DFT results

monoclinic ordered Ga0.4Al0.6As [Cm, #8] | optB88-vdW | calculated minimum direct energy gap 1.277 eV
In2GaAlP3As [Cm], on the lattice of In2GaAlP3Sb | r2SCAN | calculated minimum direct energy gap 1.046 eV
clinosafflorite (CoAs2), uniaxially strained by +0.5% along [010] | LC-ωPBE | calculated minimum direct energy gap 3.874 eV [experiment: unstrained CoAs2 (P21/c): band gap 0.35 eV (thermal gap, approximate)]
monoclinic ordered Ba0.5Sr0.25Ca0.25Se [P2/m, #10] | HISS | calculated minimum direct energy gap 3.152 eV
orthorhombic La2OSe2 [Ibam, #72] | HSE06 | calculated minimum direct energy gap 1.800 eV
monoclinic TiAg2BaF8 [P2/m, #10], at a pressure of 8 GPa | HISS | calculated minimum direct energy gap 4.263 eV
trigonal Cs3Br2I [P-3m1, #164] | LDA | calculated minimum direct energy gap 3.568 eV
BAl2N3 [Cc], +2% biaxial strain in the (100) plane, other dimensions held | PBE0-1/3 | calculated minimum direct energy gap 5.947 eV
rhombohedral Be3HgS3Se [R3m, #160], uniaxially strained by -1% along [11-20] | AM05 | calculated minimum direct energy gap 1.224 eV
rhombohedral CdSe [R3m, #160], with the lattice vectors of CdS | PBEsol | calculated minimum direct energy gap 0.791 eV [experiment: unstrained CdSe (hexagonal, P63mc): band gap 1.8 eV]
hexagonal NiBaO3 [P63mc, #186], ε = +2.4% along [1-100], all other strain components zero | HSE06 (remark: doubtful: the cells may differ in a second way, such as a distortion that only some of them made, so their differences needn't come from the stated change) | calculated minimum direct energy gap 3.164 eV
scheelite NbLaO4, +1.6% equibiaxial strain in (001), other strain components zero | HISS | calculated minimum direct energy gap 6.727 eV | E_strain 7.096 meV per atom | mean in-plane stress (negative in compression) 4.878 GPa [experiment: unstrained NbLaO4 (monoclinic fergusonite, C2/c): band gap 4.35 eV (powder, UV-vis diffuse reflectance)]
trigonal Mg5BaP4 [P-3m1, #164], uniaxially strained by +2.25% along [1-100] | r2SCAN | calculated minimum direct energy gap 1.813 eV
ScAlN2 [P3m1] | GW (G0W0 from HSE06) | calculated minimum direct energy gap 4.995 eV
rhombohedral GaLaO3 [R-3c, #167], uniaxially strained by +3.6% along [1-100] | HSE06 | calculated minimum direct energy gap 5.294 eV [experiment: unstrained GaLaO3 (Pnma): band gap 4.4 eV]
cubic AlNaRbCsH6 [F-43m, #216], +0.5% isotropic strain within the (001) plane | HSE06 | calculated minimum direct energy gap 3.595 eV
Au2InAlS2Se2 [C2], -3% biaxial strain in the (010) plane | HSE06 | calculated minimum direct energy gap 2.815 eV
monoclinic AuNO2F6 [P2/m, #10] | HSE06+D3(BJ) | calculated minimum direct energy gap 4.412 eV | VRH shear modulus G 7.08 GPa | Young's modulus E in the Hill approximation 18.33 GPa | ν_VRH 0.294
trigonal ordered Zn0.5Hg0.5Se [P3m1, #156] | HSE06 | calculated minimum direct energy gap 0.615 eV
rhombohedral NiSrF6 [R-3m, #166] | HSE06 | calculated minimum direct energy gap 4.104 eV
trigonal ZnCdMgS3 [P3m1, #156], -1.2% isotropic strain within the (0001) plane | MS2 | calculated minimum direct energy gap 2.115 eV
monoclinic RaS2 [C2/c, #15], +0.8% isotropic strain within the (001) plane | HSE06 | calculated minimum direct energy gap 2.903 eV | E_strain 0.604 meV per atom | mean in-plane stress (negative in compression) 0.382 GPa
ZnHgSTe [Pmm2] | HSE06 | calculated minimum direct energy gap 0.539 eV
orthorhombic HgCu2GeS2Te2 [Fmm2, #42], +1.6% equibiaxial strain in (010), other strain components zero | HSE06 (remark: doubtful) | calculated minimum direct energy gap 0.629 eV